Calculated properties

MgLa6Al [P4/mmm] / PBEsol / lattice parameter along the a axis: 4.951 Å / c: 9.898 Å
(001) ordered Hf0.5Zr0.5O2 surface [P2_1], d_slab = 5.2 Å / HSE06@PBE / computed direct band gap: 4.580 eV
C4MoSi3 [P3m1], neutral vacant silicon site (site 3 of 3), 32-site supercell / PBE / D(E) averaged from about 0.4 eV below to about 0.4 eV above EF: 0.282 states/eV per atom
O8Ti3V [Cmmm], neutral hydrogen interstitial, 24-site supercell / r2SCAN / D(E) averaged from about 0.4 eV below to about 0.4 eV above EF: 0.183 states/eV per atom / net spin magnetic moment per cell: 3 μ_B / highest spin magnetic moment among all atomic sites: 1.040 μ_B
As5Ga2In4P [Cm] / MACE-MPA-0 (machine-learned potential) / longitudinal wave speed cL in a polycrystal: 4.197 km/s / transverse sound velocity vt of the polycrystalline aggregate: 2.201 km/s / Debye temperature from elastic constants: 244.0 K
wolframite InO4Ta [P2/c], neutral interstitial tantalum, 24-atom simulation cell, with respect to the elemental phases / PBE / defect formation enthalpy ΔHf: 3.86 eV
Al5As5Ga2P2 [Cm] / PBE0@PBE / computed widest band gap in the vicinity of the Fermi level: 2.486 eV / computed occupied-unoccupied gap: 2.486 eV
HfMoSi [Pnma] / PBEsol / E_form: -0.75 eV atom⁻¹
(0001) β-N4Si3 surface, d_slab = 4.4 Å / PBE / computed E_gap: 1.21 eV [measured: bulk N4Si3 (amorphous): band gap 5.0 eV (approximate value)]
(110) AgPb surface [Pm-3m], d_slab = 15.5 Å / LDA / D(E) averaged from about 0.2 eV below to about 0.2 eV above EF: 0.462 states/eV per atom
Mg2Ag [I4/mmm], In substituting for Mg, 1 in 18 / r2SCAN (remark: doubtful) / D(E) averaged from about 0.4 eV below to about 0.4 eV above EF: 0.236 states/eV per atom
(110) InLuNiZn surface [F-43m], d_slab = 9.1 Å / WC (remark: doubtful) / D(E) averaged from about 0.2 eV below to about 0.2 eV above EF: 0.650 states/eV per atom
BrCdS2Sb [C2/m] / PBE / lattice parameter along the a axis: 13.22 Å / b-axis length: 3.971 Å / c: 9.842 Å / calculated density: 4.865 g/cm3 / average nearest-neighbor distance: 2.611 Å / conventional unit-cell parameter β: 91.58 degrees [measured: a = 12.938 Å (293.15 K, X-ray diffraction, on the paper's own axes)]
Ga3AlSb4 [Pmm2], neutral Ga vacancy (site 1 of 2), 32-atom cell, from the pure elements / PBE (remark: doubtful: it includes the strain energy of another functional's geometry) / defect formation enthalpy ΔHf: 1.56 eV
ordered Li2Se0.25S0.75 [Pm-3m] / WC / computed E_gap: 3.03 eV
BiSbTe3 [R3m] / PET-OMAD-S+D3(BJ) (machine-learned potential) / mean atomic volume: 30.6 Å3/atom
Ge3SSe2Sn2Te2 [Cm] / PBEsol (remark: doubtful: the gap is so narrow that the bands may be inverted) / electron effective mass: 0.23 m_0
Ga3InO8Zn2 [Cm] / MACE-MPA-0+D3(BJ) (machine-learned potential) / B0: 163 GPa
Ge3Si4 [R3m] / PBE0 / computed widest band gap in the vicinity of the Fermi level: 1.520 eV / computed occupied-unoccupied gap: 1.520 eV
ordered GaSe0.75S0.25 [P3m1], neutral lithium interstitial, 32-atom simulation cell, with respect to the elemental phases / LDA (remark: doubtful: it includes the strain energy of another functional's geometry) / defect formation enthalpy ΔHf: -0.45 eV
AlGaPSb [P3m1] / PET-OMAD-S (machine-learned potential) / c44: 25.63 GPa / polycrystalline Poisson's ratio ν (Hill average): 0.290 / Vickers hardness (empirical model): 4.417 GPa / longitudinal wave speed cL in a polycrystal: 4.829 km/s / transverse sound velocity vt of the polycrystalline aggregate: 2.625 km/s / Debye temperature from elastic constants: 300.6 K
CNb2 [Pnma] / r2SCAN / lattice parameter along the a axis: 10.97 Å / b-axis length: 3.091 Å / c: 4.975 Å / calculated density: 7.787 g/cm3 / average nearest-neighbor distance: 2.179 Å / minimum interatomic distance: 2.179 Å [measured: CNb2 (orthorhombic): density 7.85 g/cm³ (theoretical (fully dense))]
As2Cu4K [R-3m], tin at the arsenic position, 1 out of 8 / LDA (remark: doubtful: it includes the strain energy of another functional's geometry) / energy of substitution: 0.66 eV
Al4P3Sb [R3m], neutral Al vacancy (site 4 of 4), 32-atom cell / PBEsol / computed widest band gap in the vicinity of the Fermi level: 0.336 eV / computed occupied-unoccupied gap: 0.000 eV
(11-20) Ga2Y surface [P6/mmm], d_slab = 4.2 Å / PBE / average nearest-neighbor distance: 2.778 Å / film thickness t from the outermost nuclear positions: 2.415 Å / minimum interatomic distance: 2.623 Å
PbF2 [Fm-3m], Si substituting for Pb, 1 in 8 / PBE / energy of substitution: 1.00 eV
(100) ordered Sn0.5Si0.5O2 surface [Pmn2_1], d_slab = 4.5 Å / PBE+D3(BJ) (remark: doubtful: the gap is so narrow that the bands may be crossed or inverted) / computed E_gap: 0.02 eV
CdHgS4Zn2 [P-42m] / PBEsol0 (remark: doubtful: it includes the strain energy of another functional's geometry) / CdHg3S4–Zn3CdS4 mixing energy (P-43m endmembers as reference): 4.518 meV/atom
(001) In3Ru surface [P4_2/mnm], d_slab = 3.6 Å / PBE / valence band maximum below the vacuum level: 4.05 eV
(11-20) 2H-Ge surface, hydrogen-terminated film, 8.0 Å thick / PBE+rVV10L / computed E_gap: 1.39 eV
O8ScTa2Y [P2], neutral vacant oxygen site (next to 1 Sc, 1 Ta and 1 Y), 24-site supercell / PBE / average displacement of first-nearest-neighbor atoms away from the defect site: -0.021 Å / maximum host-atom displacement: 0.110 Å
CoFeNi [I4mm] / r2SCAN / net magnetization: 1.75 μ_B/atom [measured: Fe0.3333Co0.3333Ni0.3333 (alloy, Fm-3m): saturation moment per atom 1.7 μB (5 K, SQUID magnetometry)]